Simulation summary

[r²SCAN+rVV10] Sc3C [P-3m1]: formation enthalpy = -0.41 eV/atom
[DFT-r2SCAN] PdAg2Au2 [C2/m]: formation enthalpy = -0.11 eV/atom
[DFT-HSE06] beta-nickel oxalate: formation enthalpy = -1.29 eV/atom [experiment: formation enthalpy = -857.1 kJ/mol, or -1.269 eV/atom (National Bureau of Standards tables' recommended value)]
[r²SCAN+rVV10] V2O5 (vanadium pentoxide) [Pnma]: formation enthalpy = -2.50 eV/atom [experiment: V2O5 (Pmmn): formation enthalpy = -1558 kJ/mol (298 K)]
[r²SCAN+rVV10] Cu2ZnSnTe2Se2 [C2]: formation enthalpy = -0.34 eV/atom
[DFT-r2SCAN] Ni4GaGe [Cmcm]: formation enthalpy = -0.24 eV/atom
[DFT-r2SCAN] FePd2Pt2 [I4/mmm]: formation enthalpy = -0.21 eV/atom
[r²SCAN+rVV10] Li2TcF6 [P42/mnm]: formation enthalpy = -2.86 eV/atom